Simulation summary

r2SCAN+D3(BJ)-ATM run on MgZnCuInS4 (space group I-4) finished: V/N = 20.9 Å3/atom
PET-OMat-S (machine-learned potential) run on MnPtNi4 (space group No. 10) finished: V/N = 12.0 Å3/atom
PET-MAD-S 1.6 (machine-learned potential) run on KAgBiCl6 (space group No. 5) finished: V/N = 31.2 Å3/atom
PBEsol run on RbK4AuP2 (space group No. 166) finished: V/N = 29.9 Å3/atom
PET-OMAD-S (machine-learned potential) run on MoAs2 (space group C2/m), at 10 GPa finished: V/N = 15.6 Å3/atom [experiment: MoAs2 (C2) at ambient pressure: volume = 16.77 Å³/atom (diffraction)]
r2SCAN+rVV10 run on YMoGa (space group P4/nmm) finished: V/N = 20.0 Å3/atom
HSE06+D3(BJ) run on Zr3S2Se2Te2 (space group C2/m) finished: V/N = 24.8 Å3/atom
r2SCAN+rVV10 run on CoIrGe2Si2 (space group No. 166) finished: V/N = 14.8 Å3/atom